alpha-NaSbS2, initial space group P-1 by DFT (PBEsol) -> enthalpy of formation -0.72 eV atom⁻¹
Ba4SiF4 (C2/m, #12) by DFT-LDA -> density of states within about 0.2 eV of the Fermi energy 0.220 states/eV per atom
In4STe5 (C2/m) by BEEF-vdW -> density of states within about 0.2 eV of the Fermi energy 0.424 states/eV per atom
CrCo3 (Pmmn) by r2SCAN meta-GGA (remark: doubtful) -> volume 11.1 Å³/atom
BaNiC2O6 (R-3m) by r2SCAN meta-GGA (remark: not the ground state) -> net magnetic moment μ 0.20 Bohr magnetons per atom
HfNi2Sb (Fm-3m, #225) by DFT-LDA -> density of states within about 0.2 eV of the Fermi energy 0.342 states/eV per atom, average Fermi velocity 6.584 10⁵ m/s
HgPb3Se2Te2 (Cmmm), -2.4% biaxial strain in the (010) plane by DFT (PBEsol) -> volume 28.5 Å³/atom
CuAs3O8 (C2/m, #12) by r2SCAN meta-GGA (remark: doubtful: the gap is so narrow that the bands may be crossed or inverted) -> theoretical band gap Eg 0.02 eV
NaNdO2 (R-3m, #166), P = 9 GPa by DFT (PBEsol) -> volume 13.3 Å³/atom
ZrTa2Zn3 (P4/mmm, #123) by DFT (PBEsol) -> density of states within about 0.2 eV of the Fermi energy 0.486 states/eV per atom
4BS (Pb5SO8) by PET-OMAD-S (machine-learned potential) -> volume 17.7 Å³/atom [experimental value: volume = 17.52 Å³/atom (diffraction)]
Ti2Pt2InSb (I-42d) by LAK -> mh* (harmonic average over directions) 0.760 mₑ
ordered CuGaS1.5Te0.5 (C2, #5) by r2SCAN meta-GGA -> enthalpy of formation -0.59 eV atom⁻¹
Ga2AlNAs2 (P3m1, #156) by DFT (PBEsol) -> density of states within about 0.4 eV of the Fermi energy 0.104 states/eV per atom
Gd2AgZn (P4/mmm, #123), biaxial ε∥ = +2%, (001) plane by DFT (PBEsol) -> lattice strain perpendicular to the (001) planes -2.362 %
NaBeBi (P4/nmm, #129) by DFT (PBEsol) (remark: without LO-TO splitting) -> maximum zone-center phonon frequency (no LO-TO splitting) 441 1/cm
güggenite (MgCu2O3), uniaxial strain ∥ [100]: +1% by optPBE-vdW (remark: doubtful: the average over energy may be far from the value at the Fermi level itself, and can even change the other way) -> density of states within about 0.4 eV of the Fermi energy 0.389 states/eV per atom
ordered Sc0.5Al0.5N (C2/m, #12) by r2SCAN0 -> theoretical band gap Eg 2.93 eV
ordered ZnAlSi0.5Ge0.5O4F (C2, #5) by r2SCAN meta-GGA -> mh* (harmonic average over directions) 3.030 mₑ
CuInTe2 (I-42d, #122) by r2SCAN meta-GGA -> single-crystal elastic constant C33 66.87 GPa, single-crystal elastic constant C44 29.89 GPa, Hill-averaged Poisson ratio 0.306, polycrystalline P-wave velocity 3.631 km s⁻¹, speed of sound (shear waves, polycrystal) 1.920 km s⁻¹, Debye temperature from elastic wave velocities 204.9 K [experimental value: Poisson's ratio = 0.313, longitudinal speed of sound = 3.52 km/s (at room temperature, by ultrasonic pulse-echo, on a polycrystal), transverse speed of sound = 1.85 km/s (at room temperature, by ultrasonic pulse-echo, on a polycrystal), Debye temperature = 191.4 K (low-temperature limit)]
Ru5Rh3 (Im-3m), on the lattice of Ru5Co3 by DFT (PBEsol) -> density of states within about 0.2 eV of the Fermi energy 1.763 states/eV per atom, electron spin polarization in an energy window around EF -2.72 %, maximum site-projected spin moment 0.191 μB
Ti2Ru7 (Fmmm, #69), uniaxial strain ∥ [001]: +0.5% by DFT (PBEsol) -> volume 14.4 Å³/atom
SrBi2PbO6 (R3, #146) by r2SCAN meta-GGA -> volume 16.3 Å³/atom
TiSnPt2S8 (P2/m, #10) by HSE06 hybrid DFT (remark: doubtful: it includes the strain energy of another functional's geometry) -> enthalpy of formation -0.66 eV atom⁻¹
CaCuO2 (Cmmm, #65) by HSE06 hybrid DFT -> theoretical band gap Eg 0.00 eV [experimental value: CaCuO2 (P4/mmm): band gap = 1.5 eV]
HfTa2CrC3 (R3m, #160) by PET-OMat-S (machine-learned potential) -> bulk modulus B0 230 GPa
HfSeHBr (R3m, #160) by rev-vdW-DF2 -> electron effective mass m* 0.61 mₑ
HfZrTaSe6 (R3, #146) by rev-vdW-DF2 -> volume 23.7 Å³/atom
Ta4CoNi (Cccm) by r2SCAN meta-GGA -> volume 15.4 Å³/atom
ZrMnZn3Hg (R3m), +2.4% uniaxial strain along [0001], other dimensions held by HSE12s -> net magnetic moment μ 0.59 Bohr magnetons per atom
MgIn2AlSn2 (Ibam, #72) by optB88-vdW (remark: doubtful: it includes the strain energy of another functional's geometry) -> enthalpy of formation 0.00 eV atom⁻¹
AuZn2Ge (P4/mmm, #123) by HSE06 hybrid DFT (remark: doubtful: it includes the strain energy of another functional's geometry) -> enthalpy of formation 0.04 eV atom⁻¹